First-principles data

PBE+D3(BJ) predicts that high quartz (silica) has a formation energy per atom of -2.82 eV atom⁻¹. In experiments on SiO2 (α-quartz), the formation enthalpy is -910.7 kJ/mol (298 K, assessed for consistency with phase equilibria).

DFT (PBE) predicts that beta-NaFeO2-type zinc germanium nitride (+0.5% biaxial strain in the (001) plane) has a strain energy per atom of 0.517 meV per atom and an average in-plane stress (σ_xx + σ_yy)/2 (tensile > 0) of 1.825 GPa.

SCAN gives Li2NbBiO6 (R-3) (+2.25% biaxial strain in the (0001) plane) an electron band mass of 0.65 m_e.

DFT (PBEsol) predicts that Ni2InSb (P2_1) (at 9 GPa) has a calculated electronic band gap of 0.00 eV.

WC predicts that FeNiB (Ima2) (+2.4% uniaxial strain along [010]) has a calculated electronic band gap of 0.00 eV.

rSCAN predicts that CaHfAg2Sn4 (P4/mmm) (remark: doubtful: it includes the strain energy of another functional's geometry) has a formation energy per atom of -0.20 eV atom⁻¹.

PET-OMAD-S+D3(BJ) (machine-learned potential) gives monoclinic silver orthovanadate a cell volume per atom of 13.4 Å³/atom. Experiment gives Ag3VO4 (C2/c) a volume of 14.58 Å³/atom (100 K, diffraction).

DFT (r2SCAN) gives HfSiC2 (Pm) a cell volume per atom of 12.3 Å³/atom.

PET-MAD-S 1.6 (machine-learned potential) gives PdAuSn8 (C222) (-0.8% biaxial strain in the (010) plane) a cell volume per atom of 24.7 Å³/atom.

DFT (PBEsol) predicts that Be2MgZn2O5 (Cm) (-3% biaxial strain in the (001) plane) has an a-axis length of 15.58 angstrom, a b of 2.895 angstrom, a cell parameter along the c axis of 4.305 angstrom, a ρ of 4.485 g cm⁻³, a ⟨d_NN⟩ of 1.745 angstrom and a minimum first-shell coordination distance d_min of Zn of 1.916 angstrom.

PBE+D3 gives CuZnCl4 (P-4m2) (-0.75% biaxial strain in the (001) plane) a total magnetic moment per atom of 0.17 Bohr magnetons per atom.

DFT (PBE) gives CuZn2Te3 (P3m1) (at 2 GPa) an average DOS within approximately ±0.2 eV of the Fermi level of 0.378 states/eV per atom.

GLLB-SC gives a sheet of Hf3S4Se2 (+1.5% biaxial strain in its plane) a m_h* (harmonic average over directions) of 0.276 m_e.

MACE-MPA-0+D3(BJ) (machine-learned potential) predicts that Ru2PtNiGe4 (Pm) (-0.8% biaxial strain in the (001) plane) has a strain energy per atom of 1.493 meV per atom and an average in-plane stress (σ_xx + σ_yy)/2 (tensile > 0) of -2.061 GPa.

DFT (PBEsol) gives lanthanum pentaphosphide (LaP5) (P2_1/m) (-0.75% biaxial strain in the (001) plane) (remark: doubtful: this method may have relaxed the cell to another structure than the given one) a cell volume per atom of 19.5 Å³/atom.

PET-OMat-S (machine-learned potential) predicts that NiFe (P4mm) (started as P4mm) has a cell volume per atom of 11.2 Å³/atom. Experimentally, NiFe (P4/mmm) has a volume of 11.49 Å³/atom (diffraction).